Calculated properties

La₂YIn₃Te₆ (space group #12) | MVS | directionally averaged hole effective mass (harmonic mean): 0.222 m_e
beta-quartz silicon(IV) oxide | r2SCAN | enthalpy of formation: -3.0 eV per atom; vs observed: SiO2 (P3121): formation enthalpy = -910.9 kJ/mol, or -3.147 eV/atom (298 K, Kubaschewski thermochemical tables)
Ga₂AlB₂P₅ (space group #160), R3m order with 36% unlike pairs | HSE06 (remark: doubtful: it includes the strain energy of another functional's geometry) | relative energy taking the R3m atomic ordering with 14% unlike-species pairs as zero: 5.263 meV per atom
Y₄Co₃Zn (space group #25), -0.5% biaxial strain in the (010) plane | MACE-MPA-0 (machine-learned potential) | volume per atom: 21 Å^3/atom
La2MoWN6 (space group R3) | PBEsol | directionally averaged hole effective mass (harmonic mean): 1.502 m_e | median optical transition energy: 3.235 eV
Ni4Cu3In3 (space group P2/m) | MACE-MPA-0 (machine-learned potential) | lowest optical phonon frequency at Γ (imaginary shown as negative): 52.20 cm-1
InGeS₃ (space group #162) | rev-vdW-DF2 | directionally averaged hole effective mass (harmonic mean): 1.088 m_e | arithmetic mean of the Voigt and Reuss shear moduli: 18.06 GPa | Young's modulus (Voigt–Reuss–Hill average): 45.84 GPa | second-order elastic constant C11: 109.9 GPa | second-order elastic constant C12: 34.25 GPa
NbZr₂C₂ (space group #71) | GAM | volume per atom: 14 Å^3/atom
Ti3Ru2Ga3 (space group P-62m) | MACE-MPA-0 (machine-learned potential) | arithmetic mean of the Voigt and Reuss shear moduli: 49.99 GPa | Young's modulus (Voigt–Reuss–Hill average): 132.7 GPa | second-order elastic constant C11: 195.0 GPa | second-order elastic constant C12: 122.3 GPa | second-order elastic constant C13: 76.86 GPa | second-order elastic constant C33: 214.5 GPa
Zr4PbC2Se (space group P-6m2) | MACE-MPA-0 (machine-learned potential) | second-order elastic constant C44: 60.91 GPa | Voigt-Reuss-Hill Poisson ratio ν_VRH: 0.271 | longitudinal sound velocity vl (polycrystalline): 5.263 km s⁻¹ | polycrystalline shear wave velocity: 2.949 km s⁻¹ | Debye temperature from elastic constants: 375.6 K
PtAuAg₂ (space group #166), +2.4% uniaxial strain along [0001] | BEEF-vdW | N(E) within ~0.2 eV of EF: 0.347 states/eV per atom | ⟨vF⟩: 9.632 10⁵ m/s
C5H12Cl2N4OZn (space group P-1) | rVV10 | lowest optical phonon frequency at Γ (imaginary shown as negative): 38.08 cm-1
Pb2TaO4 (space group I4/mmm) | WC | N(E) within ~0.2 eV of EF: 0.387 states/eV per atom
LaPt₄Si (space group #65) | vdW-DF-cx | N(E) within ~0.2 eV of EF: 0.444 states/eV per atom
RbK5P2 (space group P3m1) | HSE06 | enthalpy of formation: -0.2 eV per atom
Ge₂H₂Cl₄ (space group #14) | HSE06+D3(BJ) | theoretical Eg: 5.4 eV